DFT results

| Formula | Symmetry | Method | Cell volume per atom [A^3/atom] | measured |
|---|---|---|---|---|
| K2Pd | No. 139 | r2SCAN meta-GGA | 32.5 | - |
| KBaBiUO7 | No. 74 | HSE06 hybrid DFT | 16.5 | - |
| Lu2Sc4SiS5 | No. 12 | r2SCAN meta-GGA | 18.9 | - |
| SrV10O15 | No. 64 | r2SCAN+U | 10.7 | volume = 10.29 Å³/atom (diffraction) |
| VNiPt2 | I4/mmm | r2SCAN meta-GGA | 13.5 | - |
| spinel-type lithium molybdate | - | DFT (PBEsol) | 10.6 | Li2MoO4 (R-3): volume = 13.49 Å³/atom (150 K, diffraction) |
| Zr2CN | No. 141 | r2SCAN meta-GGA | 12.6 | - |
| In2Te | No. 164 | r2SCAN+rVV10 | 30.1 | - |